Simulation summary

Q: What does r2SCAN give for lanthanum indate (LaInO₃) (P6₃/mmc)?
A: The theoretical min. direct gap is 2.929 eV.

Task: estimate the revPBE0 result for In₇As₂Sb₅ (R3m) (-0.75% uniaxial strain along [11-20]).
Answer: theoretical min. direct gap 0.369 eV, ΔE vs. the undeformed cell 0.469 meV/atom and stress along the uniaxial loading direction (positive for tension) -0.584 GPa

Q: What does HSE12s give for silicon phosphide (SiP) (R3m)?
A: The theoretical min. direct gap is 2.664 eV.
Experimentally, SiP (Cmc21) has a band gap of 1.71 eV.

Q: What does PBE0 give for the barium palladium oxide BaPdO₃ (P6₃mc)?
A: The theoretical min. direct gap is 4.265 eV.

Task: estimate the HISS result for silver aluminum sulfide (AgAlS₂) (P3m1) (-3% biaxial strain in the (0001) plane).
Answer: theoretical min. direct gap 3.191 eV
In experiments on unstrained AgAlS2 (I-42d), the band gap is 3.13 eV (single crystal, room-temperature gap).

Task: estimate the PBE0 result for lanthanum zirconate pyrochlore.
Answer: theoretical min. direct gap 6.400 eV

Q: What does r2SCAN give for the thallium gold iodide TlAuI₂ (C2/m) (+1% uniaxial strain along [001], other dimensions held)?
A: The theoretical min. direct gap is 2.508 eV.

Q: What does GW (G0W0@r2SCAN) give for Cs₂K₂Mg₄SbP₃ (I4mm) (on the lattice of Cs2K2Mg4SbAs3)?
A: The theoretical min. direct gap is 2.146 eV.

Task: estimate the LC-ωPBE result for the calcium palladium fluoride CaPdF₆ (Fm-3m) (+3% biaxial strain in the (111) plane).
Answer: theoretical min. direct gap 10.15 eV

Q: What does r2SCAN+D3(BJ) give for magnesium hexafluorostannate (MgSnF₆) (R-3)?
A: The theoretical min. direct gap is 6.369 eV.

Task: estimate the PBEsol+D3 result for the cesium strontium cadmium chloride Cs₂SrCdCl₆ (Fm-3m) (-0.8% biaxial strain in the (110) plane).
Answer: theoretical min. direct gap 4.329 eV

Q: What does WC give for the indium yttrium telluride InYTe₂ (R3m) (on the lattice of InBiTe2)?
A: The theoretical min. direct gap is 1.171 eV.

Q: What does CAM-B3LYP give for GeTiO4 (Pmmm) (on the lattice of GeSiO4)?
A: The theoretical min. direct gap is 6.754 eV.

Q: What does PBEsol give for the rubidium cesium scandium sulfide RbCsSc₂S₄ (P-6m2)?
A: The theoretical min. direct gap is 2.487 eV.

Q: What does HSE06 give for the cesium sodium chloride CsNaCl₂ (P4/nmm)?
A: The theoretical min. direct gap is 6.104 eV.

Task: estimate the HSE06+D3 result for ScBrI₂ (C2/m) (at 3 GPa).
Answer: theoretical min. direct gap 2.070 eV

Q: What does r2SCAN+D4 give for CS₁₄ (R-3m) (at 3 GPa)?
A: The theoretical min. direct gap is 2.583 eV.

Task: estimate the SCAN0 result for KAgTiF6 (P312) (on the lattice of KAgZrF6).
Answer: theoretical min. direct gap 5.793 eV

Q: What does HISS+SOC give for Al₄PAsSb₂ (P-4m2)?
A: The theoretical min. direct gap is 1.376 eV and the orientationally averaged effective hole mass (harmonic average) is 0.237 m₀.

Q: What does mBEEF give for the rubidium strontium oxide Rb₂SrO₂ (P-3m1)?
A: The theoretical min. direct gap is 0.233 eV.

Q: What does rVV10 give for Sc2SiGeS6 (R3) (on the lattice of Sc2SiGeSe6)?
A: The theoretical min. direct gap is 1.470 eV.

Q: What does GW (G0W0@r2SCAN) give for Al₄Se₄BrClI₂ (P1) (on the lattice of Al4Te4BrClI2)?
A: The theoretical min. direct gap is 4.119 eV.

Task: estimate the HSE06 result for Ca3Sb2 (P-3m1).
Answer: theoretical min. direct gap 1.566 eV

Q: What does SCAN0 give for the scandium indium sulfide ScInS₂ (R-3m)?
A: The theoretical min. direct gap is 3.241 eV.